crystal	space group	system	measured	theory	remark	computed minimum vertical band gap [eV]
AgCuHgI4	P222	-	-	HSEsol	-	1.584
ordered Ge1.5Si1.5N4	C2	biaxial ε∥ = -1%, (100) plane	-	HSE06@PBE	-	4.644
SrPbZr2O6	P4/mmm	-	-	HSE06 hybrid DFT	-	4.341
wurtzite cadmium(II) telluride	P6_3mc	-	CdTe (P63mc): band gap = 1.47 eV (film, UV-Vis absorption)	GW (G₀W₀@PBE)	-	1.491
MgZnSc4O8	F-43m	on the lattice of MgZnIn4O8	-	r2SCAN meta-GGA	-	4.006
CsSnIBr2	P4/mmm	uniaxial strain ∥ [110]: -2%	unstrained CsSnIBr2 (alloy, Pm-3m): band gap = 1.65 eV (optical absorption onset)	DFT-LDA	-	0.247
BaPb2As2O8	P1	biaxial ε∥ = +1%, (010) plane	-	PBE0@PBE	-	5.693
Sc4InBAs6	P3m1	-	-	HSE06 hybrid DFT	-	0.333
Al2B3P5	R3m	-	-	GGA-PBEsol	doubtful: the gap is so narrow that the bands may be crossed or inverted	1.341
magnesium metagermanate	Cm	uniaxial strain ∥ [100]: +1%	unstrained MgGeO3 (Pbca): optical gap = 5.68 eV (polycrystal, 295 K, diffuse reflectance)	PW91	-	0.437
Ba2SrTi3O9	Cmmm	uniaxial strain ∥ [001]: -2.25%	-	LAK	-	2.515
Ba2SrHf3O9	P4/mmm	-	-	HSEsol	-	5.306
ordered AlP0.375As0.625	R3m	-	-	RPBE	-	1.912
CsPbFBr2	P4/mmm	-	-	PBE0@PBE	-	3.037
MoSSe	P-3m1	+4.5% strain along the [0001] axis, no transverse cell relaxation	-	DFT-LDA	-	1.672
GaAlO3	R3c	-	GaAlO3 (alloy, R-3c): band gap = 6.45 eV (film, XPS energy-loss onset)	GW (G₀W₀@PBE)	-	6.244
In2GaAlN4	P3m1	-	-	LAK	-	1.067
Zn2SO	Cm	shear strain of +3% between the [001] and [100] directions	-	HSE06@PBE	-	2.660
ordered Al0.5Ga1.5O3	R3	biaxial ε∥ = +3%, (0001) plane	Al0.5Ga1.5O3 (alloy, monoclinic beta, C2/m): band gap = 5.15 eV (film, XPS energy loss onset)	GW (G₀W₀@PBE)	-	4.170
Cs3LuBr6	Fm-3m	1.5 GPa	-	GGA-PBE	-	4.367
Ca2Mg2OF6	Pmmn	+2% (001) biaxial strain, out-of-plane dimension fixed	-	HSE06@PBE	-	6.270
Pb4Sn2S4TeSe	Amm2	biaxial ε∥ = +1%, (001) plane	-	PW91	-	0.834
Cs2CdS2O6	R-3m	at 1.5 GPa	-	HSE06@PBE	-	5.271
ordered Na0.75Li0.25S	P3m1	-	-	r²SCAN0	-	3.315